Calculated properties

HISS predicts that neutral Zr(Ir) in Ca1 Ir2 Zr1 [P4/mmm, #123] (32 atoms/cell) has a DOS near E_F (about ±0.4 eV) of 0.301 states/eV per atom.

r2SCAN gives neutral Ru(Ta) (14-fold site) in Ru2 Ta3 W1 [P4/mmm, #123] (24 atoms/cell) a DOS near E_F (about ±0.4 eV) of 0.702 states/eV per atom.

r2SCAN gives Ge6 Nb2 Ti1 [C222, #21] a DOS near E_F (about ±0.4 eV) of 0.310 states/eV per atom.

PBEsol predicts that B(N) (site 3 of 6) in N6 Nb3 Ti1 Zr2 [P3m1, #156] (site fraction 1/24) has a DOS near E_F (about ±0.4 eV) of 0.379 states/eV per atom.

r2SCAN+rVV10 predicts that Li substituting for Pd (site 2 of 3) in Zr3Pd4 [R-3] (1 in 16) has a DOS near E_F (about ±0.4 eV) of 0.692 states/eV per atom.

LDA predicts that Sn(Ge) in Ge1 N3 Ti4 [P6₃/mmc, #194] (Sn doping level: 25%) has a DOS near E_F (about ±0.4 eV) of 0.466 states/eV per atom.

PBEsol gives Si(Co) in Co₂B (dicobalt boride) [I4/mcm, #140] (Si doping level: 6.25%) a DOS near E_F (about ±0.4 eV) of 0.978 states/eV per atom, a near-E_F spin polarization of -38.14 %, a total spin moment m_s of the cell of 10.9 Bohr magnetons and a largest atomic spin magnetic moment of 1.154 Bohr magnetons.

r2SCAN predicts that tetragonal SrNbO₃ has a DOS near E_F (about ±0.4 eV) of 0.278 states/eV per atom.

r2SCAN predicts that neutral V(Sb) (site 2 of 3) in Ca1 Pd3 Sb4 Sr2 [P4̄m2, #115] (30 atoms/cell) has a DOS near E_F (about ±0.4 eV) of 0.403 states/eV per atom.

HSE12s predicts that Zr(Hf) in C1 Hf1 N3 Ti3 [Pm3̄m, #221] (site fraction 1/4) has a DOS near E_F (about ±0.4 eV) of 0.309 states/eV per atom.

r2SCAN+D3(BJ)-ATM+SOC predicts that Pt3 Se8 Sn1 [P3̄m1, #164] has a DOS near E_F (about ±0.4 eV) of 0.140 states/eV per atom.

r2SCAN predicts that Hf1 N6 Ti1 Zr4 [P3m1, #156] has a DOS near E_F (about ±0.4 eV) of 0.346 states/eV per atom.

HISS predicts that Al6 Mn1 [Cmcm, #63] has a DOS near E_F (about ±0.4 eV) of 0.205 states/eV per atom.

vdW-DF-C09 predicts that neutral Nᵢ in Fe12 Zr1 [Immm, #71] (26 atoms/cell) has a DOS near E_F (about ±0.4 eV) of 1.030 states/eV per atom, a near-E_F spin polarization of -6.13 %, a total spin moment m_s of the cell of 52.39 Bohr magnetons and a largest atomic spin magnetic moment of 2.513 Bohr magnetons.

TM predicts that neutral V(Pd) (next to 12 Pd) in Cu1 Pd7 [Fm3̄m, #225] (32 atoms/cell) (remark: doubtful) has a DOS near E_F (about ±0.4 eV) of 1.349 states/eV per atom.

r2SCAN gives Sn(Ge) (site 1 of 2) in Ge2 Ir1 Pd3 Si2 [Pm, #6] (site fraction 1/8) a DOS near E_F (about ±0.4 eV) of 0.242 states/eV per atom.

MS-B86bl predicts that As substituting for S in 2H-NbS2 [P63/mmc] (1 in 16) (remark: doubtful: the cells may differ in a second way, such as a distortion that only some of them made, so their differences needn't come from the stated change) has a DOS near E_F (about ±0.4 eV) of 0.592 states/eV per atom.

HSE06 gives neutral V(Rh) in Ga1 Mg1 Pd1 Rh1 [F4̄3m, #216] (32 atoms/cell) a DOS near E_F (about ±0.4 eV) of 0.298 states/eV per atom.

r2SCAN predicts that NbMoTi2O8 [C222] has a DOS near E_F (about ±0.4 eV) of 0.230 states/eV per atom, a near-E_F spin polarization of 78.36 % and a largest atomic spin magnetic moment of 2.187 Bohr magnetons.

vdW-DF-cx gives Ge(Cr) in A15 trichromium silicide (site fraction 1/24) a DOS near E_F (about ±0.4 eV) of 0.739 states/eV per atom.

TM predicts that neutral Zn(Si) in Ba1 Ge1 Si1 Zn2 [I4mm, #107] (25 atoms/cell) has a DOS near E_F (about ±0.4 eV) of 0.231 states/eV per atom.

PBEsol predicts that a neutral V vacancy (site 2 of 3) in V3SnO8 [P2] (24-atom cell) has a DOS near E_F (about ±0.4 eV) of 0.240 states/eV per atom, a near-E_F spin polarization of 42.99 %, a total spin moment m_s of the cell of 0.999 Bohr magnetons and a largest atomic spin magnetic moment of 0.615 Bohr magnetons.

r2SCAN+D3(BJ) gives S(O) in Bi2 I1 O4 Yb1 [P4/mmm, #123] (site fraction 1/16) a DOS near E_F (about ±0.4 eV) of 1.374 states/eV per atom.

r2SCAN gives EuPt2 [Fd-3m] a DOS near E_F (about ±0.4 eV) of 2.404 states/eV per atom, a near-E_F spin polarization of 79.23 % and a largest atomic spin magnetic moment of 6.896 Bohr magnetons. Experimentally, it has an ordered moment of 7 μB (single crystal, for Eu, magnetization).